DFT results

Within G0W0@r²SCAN, rhombohedral InAlSb₂ (R3m, #160) (start: r²SCAN) is found to have a minimum direct band gap Eg (G0W0 on r2SCAN) of 1.30 eV and an Eg,dir − Eg (G0W0 on r2SCAN) of 0.00 eV.
Experimentally, TiO2 (P42/mnm) has a smallest direct gap of 3.2 eV (rutile). Within G0W0@r²SCAN, rutile titania (start: r²SCAN) is found to have a minimum direct band gap Eg (G0W0 on r2SCAN) of 3.38 eV and an Eg,dir − Eg (G0W0 on r2SCAN) of 0.00 eV.
Within G0W0@r²SCAN, orthorhombic strontium chlorite (Sr(ClO₂)₂) (Amm2, #38) is found to have a minimum direct band gap Eg (G0W0 on r2SCAN) of 5.24 eV and an Eg,dir − Eg (G0W0 on r2SCAN) of 0.20 eV.
trigonal Ga₃AlSe₄ (P3m1, #156) (start: r²SCAN) was studied in G0W0@r²SCAN, where its minimum direct band gap Eg (G0W0 on r2SCAN) equals 2.24 eV and its Eg,dir − Eg (G0W0 on r2SCAN) equals 0.05 eV.
Measurements on Ca3N2 (α, anti-bixbyite, Ia-3) find a band gap of 1.55 eV. Within G0W0@r²SCAN, orthorhombic tricalcium dinitride (Ca₃N₂) (Pbcn, #60) is found to have a minimum direct band gap Eg (G0W0 on r2SCAN) of 2.42 eV and an Eg,dir − Eg (G0W0 on r2SCAN) of 0.02 eV.
Within G0W0@r²SCAN, Na3OCl (Pm-3m) (start: r²SCAN) is found to have a minimum direct band gap Eg (G0W0 on r2SCAN) of 4.86 eV and an Eg,dir − Eg (G0W0 on r2SCAN) of 0.00 eV.
Within G0W0@r²SCAN, rhombohedral MgInCl₃ (R3m, #160) is found to have a minimum direct band gap Eg (G0W0 on r2SCAN) of 5.66 eV and an Eg,dir − Eg (G0W0 on r2SCAN) of 0.00 eV.
monoclinic KB₅C (Pm, #6) was studied in G0W0@r²SCAN, where its minimum direct band gap Eg (G0W0 on r2SCAN) equals 2.30 eV and its Eg,dir − Eg (G0W0 on r2SCAN) equals 0.02 eV.
In the lab, NaTaO3 (Pnma) shows an optical gap of 4.0 eV (at room temperature, from the onset of optical absorption). rhombohedral sodium tantalum oxide (NaTaO₃) (R3c, #161) was studied in G0W0@r²SCAN, where its minimum direct band gap Eg (G0W0 on r2SCAN) equals 4.84 eV and its Eg,dir − Eg (G0W0 on r2SCAN) equals 0.00 eV.
In the lab, GaAs (F-43m) shows a band gap of 1.43 eV (sphalerite, at Γ). Within G0W0@r²SCAN, cubic gallium(III) arsenide is found to have a minimum direct band gap Eg (G0W0 on r2SCAN) of 1.44 eV and an Eg,dir − Eg (G0W0 on r2SCAN) of 0.00 eV.
orthorhombic Ca₂BCF₃ (Cmce, #64) (start: r²SCAN) was studied in G0W0@r²SCAN, where its minimum direct band gap Eg (G0W0 on r2SCAN) equals 2.13 eV and its Eg,dir − Eg (G0W0 on r2SCAN) equals 0.05 eV.
Within G0W0@r²SCAN, orthorhombic Sn₂SeS (Pmn2₁, #31) (start: r²SCAN) is found to have a minimum direct band gap Eg (G0W0 on r2SCAN) of 1.50 eV and an Eg,dir − Eg (G0W0 on r2SCAN) of 0.42 eV.
Within G0W0@r²SCAN, monoclinic Si₂H₂BrCl (Pm, #6) (start: r²SCAN) is found to have a minimum direct band gap Eg (G0W0 on r2SCAN) of 4.61 eV and an Eg,dir − Eg (G0W0 on r2SCAN) of 0.00 eV.
Within G0W0@r²SCAN, orthorhombic sodium potassium niobate (KNaNb₂O₆) (Pmc2₁, #26) is found to have a minimum direct band gap Eg (G0W0 on r2SCAN) of 3.79 eV and an Eg,dir − Eg (G0W0 on r2SCAN) of 0.00 eV.
tetragonal CsLi₂Cl₃ (I4/mmm, #139) (start: r²SCAN) was studied in G0W0@r²SCAN, where its minimum direct band gap Eg (G0W0 on r2SCAN) equals 8.88 eV and its Eg,dir − Eg (G0W0 on r2SCAN) equals 0.26 eV.
Within G0W0@r²SCAN, tetragonal scandium orthotantalate (ScTaO₄) (I4₁md, #109) (start: r²SCAN) is found to have a minimum direct band gap Eg (G0W0 on r2SCAN) of 5.46 eV and an Eg,dir − Eg (G0W0 on r2SCAN) of 0.26 eV.